wolframite-type GaTaO4 (space group P2/c), Zn substituting for Ta, 1 in 4 by HISS => computed largest gap near E_F 2.632 eV, computed energy gap between occupied and unoccupied states 0.425 eV, total spin magnetic moment of the cell 3 μB, largest single-site spin moment (m_max) 0.842 μB [expt.: undoped GaTaO4 (P2/c): band gap 4.61 eV (powder, diffuse reflectance)]
InGaTe3 (space group P1), neutral point defect V_Te (next to 2 Ga and 1 In), calculated in a cell of 30 atoms by r²SCAN => computed largest gap near E_F 0.784 eV, computed energy gap between occupied and unoccupied states 0.784 eV
CuAlTe2, neutral point defect V_Cu in a sheet, calculated in a cell of 36 atoms by r²SCAN => computed largest gap near E_F 1.479 eV, computed energy gap between occupied and unoccupied states 0.000 eV
Cd3Se2Te (space group Imm2) by HSE => computed largest gap near E_F 1.308 eV, computed energy gap between occupied and unoccupied states 1.308 eV
wurtzite-stannite Cu2HgSiS4, point defect Sb_S (site 3 of 3), 1 of 16 replaced by HSE => computed largest gap near E_F 0.806 eV, computed energy gap between occupied and unoccupied states 0.806 eV, total spin magnetic moment of the cell 1 μB, largest single-site spin moment (m_max) 0.224 μB
BaSrW2O8 (space group I-4m2) by DD-RSH-CAM+SOC => computed largest gap near E_F 8.492 eV, computed energy gap between occupied and unoccupied states 8.492 eV
InGa2AlP4 (space group I-4), Se substituting for P, 1 in 16 by r²SCAN => computed largest gap near E_F 1.731 eV, computed energy gap between occupied and unoccupied states 0.000 eV
MnCl2Br2 (space group P-1), neutral Cl vacancy, 30-atom cell by HSE => computed largest gap near E_F 0.407 eV, computed energy gap between occupied and unoccupied states 0.407 eV, total spin magnetic moment of the cell 19 μB, largest single-site spin moment (m_max) 3.955 μB
KAuBr6 (space group P-1) by r²SCAN => computed largest gap near E_F 1.434 eV, computed energy gap between occupied and unoccupied states 1.434 eV
CsCaBr3 (space group Cmcm), point defect Ba_Cs, 1 of 6 replaced by HSE => computed largest gap near E_F 5.442 eV, computed energy gap between occupied and unoccupied states 0.000 eV
kesterite Ag2ZnSnS4, point defect Pb_Sn, 1 of 4 replaced by ωB97X (remark: doubtful) => computed largest gap near E_F 5.500 eV
SrReO3 (space group C2/m), V substituting for Re, 1 in 6 by r²SCAN => computed largest gap near E_F 0.609 eV, computed energy gap between occupied and unoccupied states 0.609 eV
Cs2H2Hg3OI8 (space group P1), point defect Zn_Hg (4-fold site), 1 of 6 replaced by TPSSh => computed largest gap near E_F 2.608 eV, computed energy gap between occupied and unoccupied states 2.608 eV
stannite Cu2ZnGeS4 (space group I-42m), point defect Ti_Cu, 1 of 10 replaced by r2SCAN+rVV10 (remark: doubtful: the moment doesn't fit the electron count, so bands are partly filled on this k-mesh) => computed largest gap near E_F 0.274 eV, computed energy gap between occupied and unoccupied states 0.000 eV [expt.: undoped Cu2ZnGeS4 (stannite, I-42m): band gap 2.25 eV (300 K, direct)]
PdSiS2Se (space group C2/m), point defect Bi_Se, 1 of 6 replaced by vdW-DF-C09 => computed largest gap near E_F 0.353 eV, computed energy gap between occupied and unoccupied states 0.075 eV
MgPt3O6 (space group Cmmm), point defect Ca_Mg, 1 of 6 replaced by optB88-vdW => computed largest gap near E_F 0.304 eV, computed energy gap between occupied and unoccupied states 0.304 eV
BaNiO2 (space group Cmcm), point defect Ir_Ni, 12.5% Ir substitution by HSEsol (remark: doubtful: a hybrid seldom loses a moment, so this one has probably kept a false state from its start) => computed largest gap near E_F 1.334 eV, computed energy gap between occupied and unoccupied states 0.000 eV, total spin magnetic moment of the cell 0.000 μB, largest single-site spin moment (m_max) 0.000 μB
LuScCu2O2Se2 (space group P4mm), Ca substituting for Lu, 1 in 4 by HSE => computed largest gap near E_F 2.131 eV, computed energy gap between occupied and unoccupied states 0.000 eV
Ca2GeP2 (space group Cmc21), neutral point defect V_P (5-fold site), calculated in a cell of 30 atoms by HSE => computed largest gap near E_F 0.380 eV, computed energy gap between occupied and unoccupied states 0.000 eV
Bi2SSeI2, point defect Cl_I (site 2 of 2) in a sheet, 1 of 12 replaced by HSE => computed largest gap near E_F 2.223 eV, computed energy gap between occupied and unoccupied states 2.223 eV
BaCaMnTe3 (space group Cmcm), neutral point defect Ca_Ba, calculated in a cell of 36 atoms by HSE03 (remark: not the ground state) => computed largest gap near E_F 1.813 eV, computed energy gap between occupied and unoccupied states 1.813 eV, total spin magnetic moment of the cell 30 μB, largest single-site spin moment (m_max) 4.572 μB
K2TaNbO6 (space group Cm) by r²SCAN => computed largest gap near E_F 2.611 eV, computed energy gap between occupied and unoccupied states 2.611 eV [expt.: KTa0.5Nb0.5O3 (alloy): band gap 3.6 eV]
Tl2MoO4 (space group C2), Pb substituting for Tl (6-fold site), 1 in 8 by DD-PBE0 => computed largest gap near E_F 3.082 eV, computed energy gap between occupied and unoccupied states 1.231 eV, total spin magnetic moment of the cell 1 μB, largest single-site spin moment (m_max) 0.152 μB
Li3SbNi2O6 (space group C2/m), neutral point defect Li_Ni, calculated in a cell of 36 atoms by r2SCAN+rVV10 => computed largest gap near E_F 0.941 eV, computed energy gap between occupied and unoccupied states 0.531 eV